When Ba2SbZnN (P4/mmm) is calculated with HSE06, the average volume per atom is 28.3 A^3/atom.
When BaScAgS2Se (Cmcm) is calculated with PET-OMAD-S (machine-learned potential), the shear modulus (VRH average) is 15.14 GPa, the Young's modulus (Voigt–Reuss–Hill average) is 41.45 GPa, the polycrystalline Poisson's ratio ν (Hill average) is 0.369, the aggregate compressional wave velocity V_P is 3.742 km/s, the aggregate shear-wave velocity V_S is 1.706 km/s and the Debye temperature from elastic wave velocities is 201.2 K.
We ran HSE06 on CsNa2Sb (R3m) (remark: doubtful: it includes the strain energy of another functional's geometry) and found that its formation enthalpy is -0.46 eV/atom.
We ran PET-MAD-S 1.6 (machine-learned potential) on Cd7S2Te5 (R3m) (remark: without LO-TO splitting) and found that its maximum zone-center phonon frequency (no LO-TO splitting) is 271 cm⁻¹.
We ran PBEsol on MgCdHgTe3 (Cm) and found that its average volume per atom is 34.1 A^3/atom.
When Hg2STe (P3m1) is calculated with optB88-vdW (remark: without LO-TO splitting), the maximum zone-center phonon frequency (no LO-TO splitting) is 243 cm⁻¹.
We ran OFR2 on 10H-silicon carbide (P3m1) (16 GPa) and found that its average volume per atom is 9.8 A^3/atom. As measured, SiC (P3m1) at ambient pressure has a volume of 10.34 Å³/atom (diffraction).
When LiTcCl6 (C2/m) is calculated with LDA, the average volume per atom is 20.0 A^3/atom.
When CuPtF6 (R-3) is calculated with vdW-DF-cx, the DOS near E_F (about ±0.2 eV) is 0.680 states/eV per atom, the spin polarization near the Fermi level is -99.88 % and the highest spin moment of any atom is 0.662 μB.
We ran r2SCAN on Zr2CoSi2 (C2/m) (under uniaxial strain of +0.8% in the [010] direction) and found that its calculated band gap E_g is 0.00 eV.
When Sc2GaN3 (Immm) (+1.2% isotropic strain within the (001) plane) is calculated with r2SCAN, the length of lattice vector a is 3.163 Å, the cell length b is 4.546 Å, the c is 9.228 Å, the density is 5.047 g/cm^3, the mean nearest-neighbor separation is 2.185 Å and the shortest center-to-vertex distance in the Ga coordination polyhedron is 2.170 Å.
When RhSn2 (Fm-3m) is calculated with MS-B86bl, the calculated band gap E_g is 0.00 eV. In experiments on RhSn2 (C16, I4/mcm), the band gap is 0 eV (a metal, no gap).
When LuScTe2BrCl (Pmm2) (-1.5% isotropic strain within the (001) plane) is calculated with vdW-DF-cx, the calculated band gap E_g is 0.45 eV.
When PbSe2 (I4/mcm) (+1.5% biaxial strain in the (001) plane) is calculated with LDA (remark: without LO-TO splitting), the maximum zone-center phonon frequency (no LO-TO splitting) is 259 cm⁻¹.
When Cs2Cd2SPo2 (C2/m) is calculated with mBEEF, the conduction-band effective mass is 0.19 m_0.
When MoCo2Al3 (P4/mmm) is calculated with PET-OMAD-S (machine-learned potential), the lowest zone-centre optic mode frequency (negative when imaginary) is 137.5 cm⁻¹.
When La6As3P (Cm) (+1.5% uniaxial strain along [100]) is calculated with AM05, the DOS near E_F (about ±0.2 eV) is 0.878 states/eV per atom.
We ran PBEsol on Ca2PtSe (R-3m) and found that its hole effective mass m_h* harmonically averaged over directions is 0.235 m_0, its shear modulus (VRH average) is 27.48 GPa, its Young's modulus (Voigt–Reuss–Hill average) is 70.72 GPa, its elastic tensor component C11 is 88.33 GPa and its elastic tensor component C12 is 31.62 GPa.
When ScPd2Zn3 (P6/mmm) is calculated with PBEsol, the average volume per atom is 15.7 A^3/atom.
We ran r2SCAN on KNaAu2Se2 (Amm2) and found that its length of lattice vector a is 6.536 Å, its cell length b is 6.196 Å, its c is 8.301 Å, its density is 6.065 g/cm^3 and its mean nearest-neighbor separation is 2.669 Å.
We ran AM05 on Mn3FeAl6 (Amm2) (remark: doubtful: it includes the strain energy of another functional's geometry) and found that its alloy formation enthalpy from the I4/mmm parent compounds Fe2Al3 and Mn2Al3 is 6.789 meV per atom.
We ran PBEsol on TaSnSe2 (P-6m2) and found that its DOS near E_F (about ±0.2 eV) is 0.403 states/eV per atom, its average band velocity magnitude at E_F is 5.136 10⁵ m/s, its shear modulus (VRH average) is 23.24 GPa, its Young's modulus (Voigt–Reuss–Hill average) is 62.62 GPa, its elastic tensor component C11 is 133.8 GPa and its elastic tensor component C12 is 37.82 GPa.
When A15 V3Au (Pm-3n) (-2.4% biaxial strain in the (001) plane) is calculated with r2SCAN, the average volume per atom is 13.7 A^3/atom. As measured, unstrained V3Au (Pm-3m) has a volume of 15.57 Å³/atom (diffraction).
We ran SevenNet-l3i5 (machine-learned potential) on calcium hexafluorotitanate (CaTiF6) (Fm-3m) (+2% uniaxial deformation along [110], cell otherwise fixed) and found that its strain energy per atom is 1.974 meV per atom and its uniaxial normal stress (compression negative) is 1.714 GPa.